Calculated properties

Compound & Space group & System & Functional & Remark & Result & experiment \\
\hline
orthorhombic Zr$_{3}$Ag$_{4}$Zn$_{2}$ & Cccm, No. 66 & - & r²SCAN+rVV10, at 300 K with vibrations & - & r2SCAN volume at 300 K including vibrational effects 17.87 Å³ per atom & - \\
tetragonal BaAgTeF & P4/nmm, No. 129 & - & perturbation theory (r²SCAN) & - & high-frequency dielectric constant used as input to AMSET 5.7 & - \\
tetragonal ordered Mg$_{0.5}$Cd$_{0.25}$Zn$_{0.25}$O & I$\bar{4}$2m, No. 121 & - & Boltzmann equation in r²SCAN & - & off-diagonal fraction κ$_{OD}$/κ$_{L}$ at 300 K (BTE, r2SCAN) 1.15 %; κ$_{L}$,max/κ$_{L}$,min at 300 K (r2SCAN, BTE) 1.76; smallest eigenvalue of the κ$_{L}$ tensor at 300 K (r2SCAN-BTE) 14.47 W/(m K); average phonon linewidth-to-frequency ratio at 300 K from the Boltzmann transport equation with r2SCAN 0.87 %; r2SCAN direction-averaged lattice thermal conductivity κ$_{L}$ at 300 K 21.79 W/(m K) & - \\
K3Nb8O10F4 & P4mm & - & r²SCAN & - & spin polarization of the current (negative for minority spin) -6 %; minimum plasma energy ħω_p over all directions 0.03 eV; plasma frequency maximized over polarization directions 2.53 eV; ρλ 46.1 10⁻¹⁶ Ω m²; ρλ along the best axis 30.7 10⁻¹⁶ Ω m²; √⟨v_F²⟩ 3.22 10⁵ m/s & - \\
Hg3BeSe4 & P-43m & - & HSE & - & computed E$_{g}$ (direct) 0.85 eV & - \\
monoclinic DyICl$_{2}$ & C2/m, No. 12 & window: 120 400 & HSE06+D3 & with a line 68% as strong at 259 cm⁻¹ & HSE06 phonon frequency ω of the strongest Raman-active mode with 120 < ω < 400 cm⁻¹ 145 1/cm & - \\
orthorhombic Y$_{3}$TaN$_{4}$ & Cmmm, No. 65 & - & r²SCAN & - & crystal density 7.90 g/cm^3; energy relative to competing phases 69 meV/atom; cohesive energy of the solid 6.67 eV atom⁻¹; DOS at E$_{F}$ 0.21 per eV per atom & - \\
tetragonal BaHg$_{2}$Tl$_{2}$ & P4$_{2}$/mnm, No. 136 & - & r²SCAN+rVV10 & - & cell volume per atom 29.4 Å³ per atom & volume 29.02 Å³/atom (293 K, diffraction) \\
orthorhombic Ag$_{3}$Sn & - & - & r²SCAN & - & shear modulus 27 GPa; Young's modulus E 74 GPa & Young's modulus 75 GPa (nanoindentation) \\
monoclinic Cu$_{3}$In$_{2}$GaSe$_{6}$ & C2, No. 5 & - & r²SCAN & - & lattice thermal conductivity along the a axis at 300 K from the Boltzmann transport equation with r2SCAN 5.40 W/(m K); phonon thermal conductivity along b at 300 K from r²SCAN Boltzmann transport calculations 5.76 W/(m K); lattice thermal conductivity κ$_{L}$ in the c direction at 300 K from the phonon BTE with the r2SCAN functional 5.63 W/(m K); phonon mean-free-path at a normalised accumulated thermal conductivity of 0.5 at 300 K (Peierls–Boltzmann equation, r²SCAN) 221.2 nm; κ$_{L}$ (avg., isotopically pure, 300 K, r2SCAN-BTE) 5.62 W/(m K); 4ph scattering rate Γ$_{4ph}$ normalised by the total rate for heat-carrying modes at 300 K (BTE with r2SCAN force constants) 16.0 % & - \\
Cd2GeSiP4 & I-4 & temperature: 900, bands: hse06, carriers: holes, doping: 19 & r²SCAN's bands fitted to HSE06's (with spin-orbit coupling) & - & E$_{CBM}$ − E$_{VBM}$ of the bands used (HSE06+SOC) 2.08 eV & - \\
monoclinic ordered MgGeAs$_{1.5}$P$_{0.5}$ & C2, No. 5 & - & r²SCAN & - & r2SCAN-BTE phonon thermal conductivity at 300 K, maximised over all directions 15.39 W/(m K); κ$_{L}$ (avg., isotopically pure, 300 K, r2SCAN-BTE) 14.57 W/(m K); 4ph scattering rate Γ$_{4ph}$ normalised by the total rate for heat-carrying modes at 300 K (BTE with r2SCAN force constants) 7.5 %; phonon mean-free-path at a normalised accumulated thermal conductivity of 0.5 at 300 K (Peierls–Boltzmann equation, r²SCAN) 179.6 nm; lattice thermal conductivity along the a axis at 300 K from the Boltzmann transport equation with r2SCAN 15.18 W/(m K); phonon thermal conductivity along b at 300 K from r²SCAN Boltzmann transport calculations 13.92 W/(m K) & - \\
monoclinic CaBi$_{4}$O$_{9}$ & P2/c, No. 13 & - & perturbation theory (r²SCAN) & - & high-frequency dielectric constant used as input to AMSET 5.9 & - \\
tetragonal ZnInAlTe$_{4}$ & I$\bar{4}$, No. 82 & - & r²SCAN & - & cell volume per atom 32.6 Å³ per atom & - \\
rhombohedral V$_{3}$MoO$_{6}$ & R3, No. 146 & - & HSE & - & computed E$_{g}$ (direct) 1.81 eV; computed fundamental gap including spin–orbit effects 1.53 eV & - \\
Mg8In & I4/mmm & (110) surface & r²SCAN & - & surface formation energy 0.78 J m⁻² & - \\